rVV10 run on monoclinic C6 F4 I2 [P2₁/c, #14] finished: volume = 17.2 Å³/atom [experiment: volume = 17.39 Å³/atom (180 K, diffraction)]
LDA run on PtNi6Ge [P-6m2], spins ferromagnetic finished: computed band gap = 0.00 eV
SevenNet-0+D3(BJ) (machine-learned potential) run on tetragonal F4 La2 Se2 Sr1 [I4/mmm, #139], using the SrLa₂S₂F₄ cell parameters finished: bulk modulus = 96 GPa
r²SCAN run on spinel zinc gallium oxide, +0.8% uniaxial strain parallel to [001] finished: energy relative to the unstrained cell = 0.308 meV/atom, uniaxial stress, positive in tension = 1.267 GPa
LDA run on trigonal Hf2 S1 Se5 Sn1 [P3m1, #156], (0001)-plane biaxial strain: +2%, cell clamped out of plane finished: hole mass (harmonic mean over directions) = 0.266 m_e
PBEsol run on Hf8Ru3Pd [P4/mmm] finished: bulk modulus = 158 GPa
r2SCAN+D3(BJ) run on HfTiTe4 [Imma] finished: formation energy = -0.87 eV/atom
PBEsol+DMFT run on tetragonal dimolybdenum boride [I4/mcm, #140] finished: largest lasting moment of a d shell in the paramagnet = 0.095 μB, largest instantaneous moment of a d shell = 1.735 μB, mass enhancement of the quasiparticles = 1.097
PBEsol run on MnS [P42/mnm], on the lattice of CdS finished: bulk modulus = 32 GPa [experiment: unstrained MnS (alabandite, Fm-3m): bulk modulus = 81 GPa (isothermal, static compression)]
HSE06 run on cubic Fe1 Li1 Nb1 Sn1 [F4̄3m, #216], +0.5% biaxial strain parallel to (001) finished: computed smallest direct gap = 1.784 eV, energy relative to the unstrained cell = 0.541 meV/atom, mean in-plane stress, positive in tension = 1.520 GPa
r²SCAN run on orthorhombic Hf1 O8 Ti3 [C222, #21] finished: lattice constant a = 5.415 Å, lattice constant b = 9.851 Å, lattice constant c = 5.422 Å, density = 5.168 g/cm³, mean distance to the nearest neighbour = 1.944 Å
PBEsol run on Na6Bi2SC4O16 [Fd-3] finished: volume = 12.9 Å³/atom
LDA run on C10H6Tl2F4N4 [C2/m] (remark: doubtful) finished: hole mass (harmonic mean over directions) = 2.433 m_e
BLYP run on monoclinic Al5 Co1 Ni1 Ti4 [Pm, #6], -2% biaxial strain parallel to (010) finished: density of states within about 0.4 eV of the Fermi level = 0.618 states/eV per atom
PBEsol0 run on cubic Au1 O6 Sc1 Sr2 [Fm3̄m, #225], at a pressure of 9 GPa finished: computed smallest direct gap = 4.203 eV
TASK run on Ag2GeSTe2 [Cmc21], +1.6% uniaxial strain along [100] finished: computed band gap = 0.56 eV